Computed values

r2SCAN predicts that Ba6HgO18Sn3Ta2 (space group No. 87) has an atomic volume of 14.6 Å^3/atom.

r2SCAN predicts that CuDy2P2 (space group No. 194) has an atomic volume of 19.2 Å^3/atom.

optB86b-vdW gives CaS4Sb2 (space group No. 166) an atomic volume of 24.1 Å^3/atom.

r2SCAN gives BrCLa2 (space group No. 166) an atomic volume of 25.1 Å^3/atom.

r2SCAN predicts that Cu2Mg3Sn3 (space group No. 44) has an atomic volume of 21.6 Å^3/atom.

optB86b-vdW predicts that CdI2 (cadmium diiodide) (space group No. 51) has an atomic volume of 36.4 Å^3/atom. As measured, CdI2 (P3m1) has a volume of 35.47 Å³/atom (diffraction).

r2SCAN predicts that C2Mg3O4Ti5 (space group No. 156) has an atomic volume of 10.9 Å^3/atom.

r2SCAN+rVV10 predicts that Nb2PdSe5 (space group No. 12) has an atomic volume of 21.2 Å^3/atom.

r2SCAN+rVV10 gives K3SrAg (space group Cmcm) an atomic volume of 55.6 Å^3/atom.

r2SCAN+rVV10 predicts that KIO2F2 (space group Pca21) has an atomic volume of 16.7 Å^3/atom. Experiment gives it a volume of 17.53 Å³/atom (diffraction).

r2SCAN gives Na2S4O6·2H2O (space group No. 5) an atomic volume of 13.3 Å^3/atom.

r2SCAN+rVV10 predicts that SiTe2 (silicon ditelluride) (space group No. 122) has an atomic volume of 33.1 Å^3/atom.